{"formula": "Cs3CoBr5", "sg": "I4/mcm, no. 140", "case": "(001) in-plane biaxial strain of +2%, no out-of-plane cell relaxation", "xc": "DFT-PBE", "largest spin moment on one atom [μB]": 2.378, "energy relative to the unstrained cell [meV/atom]": 1.968, "mean in-plane stress, positive in tension [GPa]": 0.355}
{"formula": "Li2NiW2O8", "sg": "P-1", "xc": "mBJ", "largest spin moment on one atom [μB]": 1.814, "experiment": "ordered moment 1.8 μB (triclinic, for Ni, 1.5 K, neutron powder diffraction)"}
{"formula": "La2TiGaO6", "sg": "R-3, no. 148", "xc": "DFT-PBEsol", "largest spin moment on one atom [μB]": 0.710}
{"formula": "Pb2NiWO6", "sg": "Fm-3m, no. 225", "case": "+2% uniaxial strain parallel to [001]", "xc": "LAK", "largest spin moment on one atom [μB]": 1.729}
{"formula": "La4FeCoO8", "sg": "Cmmm, no. 65", "xc": "PBE+U", "largest spin moment on one atom [μB]": 4.130}
{"formula": "AgMnAlF6", "sg": "P4_2nm, no. 102", "xc": "DFT (r2SCAN)", "largest spin moment on one atom [μB]": 4.640}
{"formula": "ZnCr2S4", "sg": "Fd-3m, no. 227", "case": "at the lattice parameters of CdCr2S4", "xc": "PW91", "largest spin moment on one atom [μB]": 3.002}
{"formula": "corundum V2O3", "sg": "R-3c", "xc": "revTPSS", "largest spin moment on one atom [μB]": 1.057, "experiment": "ordered moment 1.2 μB (for V)"}
{"formula": "CdCoF4", "sg": "Cmmm", "case": "spins ferromagnetic", "xc": "revPBE+U", "largest spin moment on one atom [μB]": 2.684}
{"formula": "B2 HfCo", "xc": "DFT (r2SCAN)", "remark": "not the ground state; doubtful", "largest spin moment on one atom [μB]": 1.418}
{"formula": "Sr4CoMoO8", "sg": "Cmmm", "xc": "DFT (r2SCAN)", "largest spin moment on one atom [μB]": 2.710}
{"formula": "Ba2Y2Ni4O11", "sg": "Cmmm, no. 65", "xc": "PBE+U", "largest spin moment on one atom [μB]": 1.440}
{"formula": "PbFe2ZrO6", "sg": "R3, no. 146", "case": "+2% uniaxial strain parallel to [0001]", "xc": "DFT (r2SCAN)", "largest spin moment on one atom [μB]": 3.994}
{"formula": "MnCl2", "sg": "C2/m, no. 12", "xc": "DFT-PBEsol", "largest spin moment on one atom [μB]": 4.444}
{"formula": "MgCrNiO4", "sg": "Pmmn", "xc": "DFT (r2SCAN)", "largest spin moment on one atom [μB]": 2.720}
{"formula": "Pb2MnNbO6", "sg": "P2_1/m, no. 11", "xc": "DFT (r2SCAN)", "largest spin moment on one atom [μB]": 3.760}
{"formula": "Ti2Mn2CdGe7", "sg": "I-4m2, no. 119", "xc": "DFT-PBE", "largest spin moment on one atom [μB]": 3.210}
{"formula": "La2NiGeO6", "sg": "R-3, no. 148", "xc": "DFT (r2SCAN)", "largest spin moment on one atom [μB]": 1.660}
{"formula": "LiCoP2O7", "sg": "P1, no. 1", "xc": "PBE+U", "largest spin moment on one atom [μB]": 3.160}
{"formula": "CaFe2Ni3As3", "sg": "Cmcm, no. 63", "xc": "DFT-PBE", "largest spin moment on one atom [μB]": 1.550}
{"formula": "Gd2CoC4", "sg": "Ibam, no. 72", "xc": "PBE+U", "largest spin moment on one atom [μB]": 6.880}
{"formula": "CsHgVF6", "sg": "Imma, no. 74", "xc": "DFT (r2SCAN)", "largest spin moment on one atom [μB]": 1.800}
{"formula": "K2NiSe2O6", "sg": "R-3m, no. 166", "xc": "PBE+U", "largest spin moment on one atom [μB]": 1.800}
{"formula": "WV3O8", "sg": "C2/m, no. 12", "xc": "hybrid DFT (HSE06)", "largest spin moment on one atom [μB]": 1.782}